Computed values

Compound & Symmetry & System & Functional & Remark & Result & experimental value \\
\hline
TiNb2Al & R-3m & - & r2SCAN & - & formation energy -0.2 eV per atom & - \\
ordered FeGa$_{0.5}$Al$_{2.5}$ & No. 65 & no spin & r2SCAN & - & volume 15 Å³ per atom & - \\
Ba$_2$Fe$_3$PdGe$_4$ & No. 132 & double counting: fixed, bands: r2scan, kelvin: 600 & r2SCAN+DMFT at 600 K with a fixed double counting, paramagnetic & - & paramagnet's gap by DMFT 0.0 eV; paramagnet's largest lasting local moment along one axis by DMFT 1.06 μB; largest instantaneous local moment along one axis by DMFT 2.07 μB & - \\
Ga$_2$Ge$_3$Bi$_5$ & No. 1 & - & r2SCAN+rVV10 & - & density 7.98 g/cm³; energy above competing phases 62 meV/atom; cohesive energy 3.04 eV/atom; states at Fermi level 0.18 per eV per atom & - \\
LiMgMn3Si8B48 & Pm & - & r2SCAN & - & largest atomic moment 3.88 μB; magnetisation 0.29 T; size of the spin polarisation at Fermi level 100 %; lead of parallel spins over the best other order 5.9 meV per magnetic atom & - \\
Th$_5$CdAlAs$_3$ & No. 38 & - & r2SCAN & - & net magnetic moment 0.0 μB per atom & - \\
BaCdInBi$_2$ & No. 166 & - & r2SCAN+rVV10 & - & bulk modulus 36 GPa & - \\
Ga$_5$AlAs$_6$ & No. 185 & light: sun, lifetime: 1, gap: HSE06, bands: semilocal & HSE06, with r2SCAN's spin-orbit correction & - & calculated band gap in the cell 1.41 eV & - \\
CaAlSi$_4$N$_7$ & No. 186 & - & r2SCAN & - & net magnetic moment 0.0 μB per atom & - \\
GeIrF8 & Pca21 & - & r2SCAN+rVV10 & - & calculated band gap 0.5 eV & - \\
Y$_8$Ti$_5$Tc$_3$O$_{28}$ & No. 166 & - & r2SCAN+U & - & calculated least direct gap 1.71 eV & - \\
Ba$_2$CuTe$_3$ & No. 62 & - & r2SCAN & - & formation energy -1.4 eV per atom & - \\
BaAg$_3$P & No. 156 & - & r2SCAN & - & volume 23 Å³ per atom & - \\
NiCo$_5$O$_{12}$ & No. 12 & - & r2SCAN+U+rVV10 & - & bulk modulus 81 GPa & - \\
RuPS$_3$ & No. 12 & - & r2SCAN+rVV10 & - & volume 18 Å³ per atom & - \\
Li14Rh3Be2H11 & I4mm & - & r2SCAN & the magnetic order is undecided & largest atomic moment 0.06 μB; magnetisation 0.01 T; size of the spin polarisation at Fermi level 4 %; lead of parallel spins over the best other order 1 meV per magnetic atom & - \\
Co$_3$C$_2$ & No. 194 & - & r2SCAN & - & formation energy 0.3 eV per atom & - \\
MgMn$_2$F$_6$ & No. 136 & - & r2SCAN+U & - & formation energy -3.2 eV per atom & - \\
orthorhombic magnesium silicon nitride & No. 33 & - & r2SCAN & - & net magnetic moment 0.0 μB per atom & - \\
MnNbO4 & I41md & - & r2SCAN+U & - & spin polarisation of a current along its best direction 0.00 %; largest altermagnetic splitting 0.00 eV; mean altermagnetic splitting 0.000 eV; lead of the best altermagnetic order over the best other -47.7 meV per magnetic atom & - \\
ScIn3O3 & P4/mmm & - & r2SCAN & - & volume 16 Å³ per atom & - \\
ZrO(NO$_3$)$_2$ (zirconium oxynitrate) & No. 33 & - & r2SCAN+rVV10 & - & calculated least direct gap 4.03 eV & - \\
monoclinic HfSbPS₆ & P2₁/c & - & r2SCAN+rVV10 & - & calculated band gap 2.5 eV & - \\
ZnSnO & No. 156 & - & r2SCAN+rVV10 & - & density 6.63 g/cm³; energy above competing phases 85 meV/atom; cohesive energy 3.69 eV/atom; states at Fermi level 0.15 per eV per atom & - \\
ordered Ta$_{0.125}$Nb$_{0.875}$Mn$_2$Sn & No. 225 & - & r2SCAN & - & bulk modulus 117 GPa & - \\
Cs2NaOsO6 & Fmm2 & - & r2SCAN & - & density 5.62 g/cm³; energy above competing phases 57 meV/atom; cohesive energy 4.15 eV/atom & - \\
NbO(PO$_4$) (niobium oxyphosphate) & No. 62 & - & r2SCAN & - & volume 13 Å³ per atom & volume = 14.25 Å³/atom (diffraction) \\
VWSn2 & I4mm & - & r2SCAN & - & formation energy 0.1 eV per atom & - \\
SrCu$_3$Tc$_4$O$_{12}$ & No. 204 & - & r2SCAN+U & - & calculated least direct gap 0.91 eV & - \\
ilmenite-type NiMnO$_3$ & - & - & r2SCAN & - & volume 9 Å³ per atom & - \\
V2NiSn6 & I4/mcm & - & r2SCAN & - & density 7.89 g/cm³; energy above competing phases 86 meV/atom; cohesive energy 3.71 eV/atom; states at Fermi level 0.36 per eV per atom & - \\
Cu$_2$SiO$_4$ & No. 121 & - & r2SCAN+U & not an altermagnet & spin polarisation of a current along its best direction 0.00 %; largest altermagnetic splitting 0.00 eV; mean altermagnetic splitting 0.000 eV & - \\